| crystal | space group | measured | theory | remark | calculated energy band gap [eV] |
|---|---|---|---|---|---|
| Sr2CeO4 | Pnma | - | HSE | - | 3.5 |
| GaMn3O6 | No. 206 | - | HSE | - | 2.9 |
| BiS2 | C2/m | optical gap = 1.1 eV (at an unstated temperature, by UV-Vis-NIR spectroscopy) | r²SCAN+rVV10 | - | 1.3 |
| Li3Lu3Te2O12 | Ia-3d | - | HSE | - | 5.2 |
| As2MgO6Ti | No. 156 | - | DD-RSH-CAM with spin-orbit coupling | - | 4.3 |
| Ca2O3Sr | No. 164 | - | an optimally tuned hybrid with spin-orbit coupling | - | 6.0 |
| ordered Ga1.5Al0.5O3 | No. 148 | Ga1.5Al0.5O3 (alloy, monoclinic beta, C2/m): band gap = 5.15 eV (film, XPS energy loss onset) | HSE | - | 5.2 |
| Pb3Rh2Se3 | No. 148 | - | HSE | - | 0.0 |
| Ga2Se5 | I4/m | - | HSE06+D3 | - | 2.3 |
| Li2LuYFe2H12 | I-42d | - | HSE | - | 4.0 |
| KNaNi2O4 | C2/m | - | HSE | - | 2.4 |
| PbSnC4N2H16I4Br2 | No. 1 | - | HSE | - | 2.1 |
| CsRb4SnP3 | C2/m | - | r²SCAN+rVV10 | - | 1.1 |
| ordered Ta0.5Nb0.5N | No. 194 | - | r²SCAN | - | 0.0 |
| alpha-aluminium trifluoride | No. 167 | band gap = 11.0 eV (approximate value) | HSE | - | 10.5 |
| HgO5PRb3 | No. 8 | - | HSE | - | 4.1 |
| wurtzite magnesium telluride | - | band gap = 3.49 eV (β, wurtzite, direct) | DD-RSH-CAM with spin-orbit coupling | - | 3.8 |
| ZnTiN2 | P-4m2 | - | evGW0 | - | 2.9 |
| orthorhombic germanium(II) sulfide | No. 62 | band gap = 1.6 eV | HSE | - | 0.3 |
| F4GaTb | No. 8 | - | HSE | 4f levels left out | 3.6 |
| MgAl2As2S | Cmc21 | - | HSE | - | 3.2 |
| Be4SeZr3 | No. 187 | - | r²SCAN | - | 0.0 |
| β-SnS | Cmcm | SnS (orthorhombic): band gap = 1.09 eV (indirect, bulk) | HSE06 with spin-orbit coupling | - | 0.7 |
| La3ZnZrSe7 | P63 | - | HSE | - | 0.0 |